Simulation summary

Fe2Si [P-3m1] (double counting: fixed, bands: r2scan, kelvin: 1200) was studied in r2SCAN+DMFT at 1200 K with a fixed double counting, where its sensitivity of the electrical resistivity to a factor-of-ten decrease in the assumed scattering rate equals 14 %, its S²σ (paramagnetic, DMFT, T = 1200 K) equals 5.9 μW/(cm K²) and its κe(1200 K) from paramagnetic DMFT equals 12.5 W/(m·K).
CsGaS2-mC16 was studied in strained cells' levels (r2SCAN, without spin-orbit coupling), where its CBM deformation potential E_def equals 1.0 eV.
Within r2SCAN meta-GGA, Bi3O5 [#12] is found to have an average volume per atom of 16.2 A^3/atom.
Sr(N3)2 (strontium diazide) [#70] was studied in HSE06 with spin-orbit coupling, where its computed band-gap energy equals 4.97 eV.
Within r2SCAN meta-GGA, EuCuTeF [#129] is found to have an average volume per atom of 20.2 A^3/atom.
distorted antiperovskite Ca3AsN was studied in r2SCAN+rVV10, where its net spin moment equals 0.00 μB/atom.
Within r2SCAN meta-GGA, hP12-WB2 [P63/mmc] is found to have a bulk modulus of 337 GPa. When it is measured, the bulk modulus is 349 GPa (powder, ultrasonic).
Within r2SCAN, for one domain at 0 K, MgCd2Se2S [#36] is found to have a magnitude of the longitudinal piezoelectric coefficient d33 along c of 7.9 pC/N.
BiTa7O19 [#188] was studied in r2SCAN with independent particles and HSE06's gap, where absorption reaches 1 per μm (remark: by direct transitions alone, 0.08 eV above the indirect gap), where its photon energy at which the absorption coefficient reaches 1 μm⁻¹ equals 4.54 eV.
Within r2SCAN meta-GGA, Fe6Ga5 (11-1) [#12] is found to have a specific surface energy of 1.71 J/m^2.
The (100) surface plane of MgIn2S4 (magnesium thioindate) [#91] was studied in r2SCAN+rVV10 (remark: may be polar), where its specific surface energy equals 0.79 J/m^2.
Mg3MoO6 [#146] was studied in r2SCAN+rVV10, where its density ρ equals 4.25 g/cm^3, its formation energy with respect to competing phases equals 30 meV atom⁻¹ and its cohesive energy equals 5.54 eV per atom.
Bi3SbS6 [P21/m] (wavelength: 355, thickness: 2000, diameter: 50, bias: 3, gap: HSE06, bands: semilocal) was studied in a photodiode's simulation (drift-diffusion, with HSE06's gap and AMSET on r2SCAN's bands), where its photodiode cut-off frequency equals 1.08 GHz, its photodiode quantum efficiency (QE) at 355 nm equals 100 %, its bandwidth-efficiency product (BEP) equals 1.08 GHz and its saturation photocurrent per unit area equals 237.8 A/cm².
Within r2SCAN meta-GGA, ZnB4O7 [Cmcm] is found to have a bulk modulus of 237 GPa.
Na2HgSiO4 [I-42m] was studied in TASK, where its computed difference between the minimum direct gap and the fundamental gap with the TASK functional equals 0.91 eV.
Within HSE06+D3, CsNO3 (caesium nitrate) [#59] is found to have a net spin moment of 0.00 μB/atom.
ordered Mg0.5Cd0.5Po [#160] was studied in r2SCAN+rVV10, where its bulk modulus equals 35 GPa.
LaSeF [P63/mmc] was studied in r2SCAN meta-GGA, where its heat of formation equals -3.35 eV per atom.
ZrMoN [P4/nmm] was studied in anisotropic Eliashberg theory in r2SCAN, where its anisotropic Eliashberg Tc with the r2SCAN functional (incl. SOC correction, if any) equals 1.9 K.
Within r2SCAN meta-GGA, PtPb2 (110) [#225] is found to have a work function of 3.99 eV.
Within r2SCAN meta-GGA, Ti4GaC2 [#63] is found to have a net spin moment of 0.00 μB/atom.
AgGaSnS4 [#82] was studied in r2SCANh, where its net spin moment equals 0.00 μB/atom.
Within DFT (PBEsol), RuBe4 (150) [#63] is found to have a work function of 5.07 eV.
Within r2SCAN with the coupling to phonons, TmNiSi2 [#63] is found to have a linear specific heat coefficient γel (r2SCAN, incl. any SOC correction) of 4.25 mJ/(mol K²).